Crystal, Symmetry, experimental value, Functional, Result
PaCaRa₂O₆, No. 12, -, DFT (r2SCAN), Ra-site Vzz 7.13 ×10²¹ V/m²; asymmetry parameter of the electric field gradient at Ra 0.97; Ca-site Vzz -0.36 ×10²¹ V/m²; asymmetry parameter of the electric field gradient at Ca 0.93; unsigned quadrupole coupling constant (QCC) of Ca 0.354 MHz; highest Ca NQR frequency 0.069 MHz
NaLi2CrF6, R3, -, r2SCAN+U shifted to the HSE06 gap, photon energy hν at the 1 per micron onset of direct absorption 6.10 eV; calculated E_onset − Eg 0.08 eV; photon energy hν at the 10 per micron onset of direct absorption 8.53 eV; coefficient of direct absorption for 589 nm light 0.00 per μm; ideal solar cell efficiency for a 0.5 μm thick absorber with direct absorption only 0.0 %
IrLaSr, No. 11, -, DFT (r2SCAN), shear modulus G 12.8 GPa; elastic modulus (E) 34.7 GPa; negative ratio of transverse to axial strain 0.35; D_calc 7.21 g/cm^3; bulk modulus (K) 38.1 GPa; universal elastic anisotropy (AU) 5.7
PtCa₃, No. 62, -, DFT (r2SCAN), mean Bader basin volume V_Bader of Ca 20.5 Å3; mean Bader basin volume V_Bader of Pt 59.9 Å3
AcYO₂S, No. 99, -, DFT (r2SCAN), first-neighbor distance r(Y–O) 2.22 Å; first-neighbor distance r(Ac–O) 2.53 Å; first-neighbor distance r(Y–S) 2.68 Å
WNb₃Ta₂, No. 65, -, DFT (r2SCAN), first-neighbor distance r(Nb–W) 2.80 Å; first-neighbor distance r(Ta–Nb) 2.82 Å
Al₄AgCa, No. 63, -, DFT (r2SCAN), Ca-site Vzz 1.68 ×10²¹ V/m²; asymmetry parameter of the electric field gradient at Ca 0.01; unsigned quadrupole coupling constant (QCC) of Ca 1.66 MHz; highest Ca NQR frequency 0.355 MHz; Ag-site Vzz 1.65 ×10²¹ V/m²; asymmetry parameter of the electric field gradient at Ag 0.24
ScLaGe₂O₇, No. 5, -, DFT (r2SCAN), hole effective mass at 4° from [10−1] 1.5 m_e; hole effective mass at 26° from [101] 3.1 m_e; hole mass along the b-axis 3.8 m_e
Ba3Pd8In, R3m, -, DFT (r2SCAN), electronic density of states at the Fermi level N(EF) 0.40 per eV per atom
NiCo₃Cr, No. 2, -, DFT (r2SCAN), net spin moment 0.51 μB per atom
AuInGeS3, Cmcm, -, r2SCAN shifted to the HSE06 gap, calculated E_onset − Eg 0.25 eV; photon energy hν at the 10 per micron onset of direct absorption 2.44 eV; coefficient of direct absorption for 589 nm light 2.3 per μm; ideal solar cell efficiency for a 0.5 μm thick absorber with direct absorption only 24.9 %
rubidium tetrafluoroferrate(III), No. 57, volume = 15.10 Å³/atom (diffraction), r2SCAN+U, volume 15.3 Å³/atom